Computed values

Q: What does GW (G0W0@PBEsol) give for ordered Ga₀.₅Al₀.₅As [P3m1]?
A: The computed band gap is 1.26 eV.

Q: What does rev-vdW-DF2 give for In4Se3S [P3m1]?
A: The computed band gap is 0.24 eV.

Task: estimate the DFT (PBE) result for face-centered cubic Ag (uniaxial strain ε = +3% along [110]).
Answer: computed band gap 0.00 eV
Experimentally, unstrained Ag (Fm-3m) has a band gap of 0 eV (a metal, no gap).

Task: estimate the DFT (PBEsol) result for VP₂O₇ [P2₁/c] (biaxially strained by -2.4% in the (001) plane, cell otherwise fixed).
Answer: computed band gap 0.00 eV

Q: What does HSE06 hybrid DFT give for ScSiGeNbO8 [I-4m2]?
A: The computed band gap is 4.67 eV.

Q: What does DFT (PBEsol) give for TiWPtAl [P4mm]?
A: The computed band gap is 0.00 eV.

Task: estimate the PBE0 result for InGaO3 [R3c].
Answer: computed band gap 3.78 eV
In the lab, InGaO3 (β-Ga2O3 type, C2/m) shows a band gap of 3.3 eV (approximate).

Q: What does LAK give for tetragonal rutile SnO₂ ((001) biaxial strain, ε = +3.6%)?
A: The computed band gap is 1.58 eV.
In experiments on unstrained SnO2 (P42/mnm), the band gap is 3.6 eV (bulk).

Q: What does PBEsol0 give for B20 RuSi (at p = 4.5 GPa) (remark: doubtful: the step to a band edge, which was taken from another method's bands, may not hold here)?
A: The computed band gap is 1.33 eV.
As measured, RuSi (P213) at ambient pressure has a band gap of 0.31 eV (activated resistivity).

Q: What does MS2 give for ZrGeO₄ [I4̄m2] (biaxially strained by +3% in the (110) plane, cell otherwise fixed)?
A: The computed band gap is 2.89 eV.

Q: What does WC give for chalcopyrite ZnGeP₂ [I4̄2d] (uniaxial strain ε = +0.5% along [001])?
A: The computed band gap is 1.08 eV.
In the lab, unstrained ZnGeP2 (I-42d) shows a band gap of 2.2 eV.

Q: What does SCAN give for ordered In₀.₈Al₀.₂P [Imm2]?
A: The computed band gap is 1.21 eV.
Experimentally, In0.8Al0.2P (P63mc) has a band gap of 1.8 eV (nanostructure, 300 K, broad cathodoluminescence peak assigned to the shell).